BiPF10 [P-1, triclinic] | PBE+D3(BJ) (remark: without LO-TO splitting) | highest phonon wavenumber at q = 0 (without LO–TO splitting) 897 1/cm
Hg2PCl [R3m, rhombohedral] | MACE-MPA-0 (machine-learned potential) (remark: without LO-TO splitting) | highest phonon wavenumber at q = 0 (without LO–TO splitting) 272 1/cm
wurtzite InN [P63mc] | DFT-PBEsol (remark: without LO-TO splitting) | highest phonon wavenumber at q = 0 (without LO–TO splitting) 566 1/cm [lab value: InN (F-43m): highest zone-centre phonon = 457 cm⁻¹ (film, Raman scattering)]
RuCuAl4 [Cmmm, orthorhombic] | SevenNet-l3i5 (machine-learned potential) (remark: without LO-TO splitting) | highest phonon wavenumber at q = 0 (without LO–TO splitting) 415 1/cm